First-principles data

| Formula | Symmetry | System | experiment | Functional | Remark | V/N [Å³ per atom] |
|---|---|---|---|---|---|---|
| BaPtBiO6 | P-31c | - | - | GGA-PBEsol | - | 16 |
| Ba₂Sc₂O₅ | #123 | pressurized to 20 GPa | - | HSE | - | 14 |
| C₁₆H₄F₁₀N₄ | #2 | - | volume 10.82 Å³/atom (100 K, diffraction) | r²SCAN+rVV10 | - | 10 |
| tungsten digermanide | #139 | +1.2% equibiaxial strain in (110) | - | GGA-PBEsol | - | 15 |
| Co₃Ni₂AgIn₂ | #160 | - | - | r²SCAN | - | 14 |
| Ag₂B₂S₃Se | #1 | P1 chemical order, 42% hetero-pairs | - | r²SCAN | - | 17 |
| PbAg2GeS3Se | P21 | - | - | r²SCAN | - | 24 |
| Be2Zn3S5 | R3m | +2.4% uniaxial strain along [0001] | - | GGA-PBEsol | - | 17 |
| NbMoS₄ | #160 | - | - | GFN1-xTB (tight binding) | doubtful: it relaxed to a cell whose proportions differ from the given one's by over 8% | 17 |
| SrCd₅ | #216 | - | - | DFT-LDA | - | 23 |
| L10 FeNi | P4/mmm | - | volume 11.49 Å³/atom (diffraction) | SevenNet-0 (machine-learned potential) | - | 11 |
| AgCuGa₂Te₃Se | #1 | P1 chemical order, 67% hetero-pairs | - | PET-MAD-S 1.6+D3(BJ) (machine-learned potential) | - | 27 |
| Sc3BiS2 | Immm | - | - | r²SCAN | - | 21 |
| W₃Si₅C₈ | #156 | - | - | GGA-PBEsol | - | 11 |
| LaHf | Pm-3m | - | - | vdW-DF3-opt2 | - | 27 |
| α-arsenic telluride | - | - | volume 28.47 Å³/atom (diffraction) | PET-MAD-S 1.6+D3(BJ) (machine-learned potential) | - | 29 |
| CrZn₁₂ | #204 | - | - | r²SCAN | not the ground state | 15 |
| C₃H₉ISn | #11 | - | - | rVV10 | - | 13 |
| Mg₂ZnHgTe₄ | #6 | - | - | r²SCAN | - | 33 |
| Sn6Ge5Si5 | P3m1 | -1% biaxial strain in the (0001) plane | - | GGA-PBEsol | - | 26 |
| Fr₂ZnCdAs₂ | #187 | +0.5% equibiaxial strain in (0001) | - | r²SCAN | - | 35 |
| Ga2B3N3P2 | I-4m2 | at 6 GPa | - | GGA-PBEsol | - | 10 |
| TiAu₆Sn | #12 | - | - | optPBE-vdW | - | 19 |
| NaLiSc2S4 | P3m1 | at 4 GPa | - | GGA-PBEsol | - | 18 |
| Co₄Pd | #139 | +1.5% equibiaxial strain in (100) | - | MEAM (force field) | - | 12 |
| WTiIr₂O₈ | #35 | +0.5% equibiaxial strain in (100) | - | PET-OMat-S (machine-learned potential) | - | 11 |
| Sr₂Pd₃AgBi₄ | #115 | - | - | r²SCAN | - | 26 |
| Pd2Co3In3 | P-62m | - | - | r²SCAN | - | 17 |
| Pd₂In | #12 | - | - | GGA-PBEsol | - | 16 |
| Ni₂Ge₂TeSe | #4 | - | - | PET-OMat-S (machine-learned potential) | - | 18 |
| C₈H₆BrN₃O₂ | #2 | +1.2% equibiaxial strain in (001) | unstrained C8H6BrN3O2 (P-1): volume 11.27 Å³/atom (298 K, diffraction) | r²SCAN+rVV10 | - | 11 |
| Na5CuN2 | I4/mmm | -0.5% uniaxial strain along [001] | - | mBEEF | - | 22 |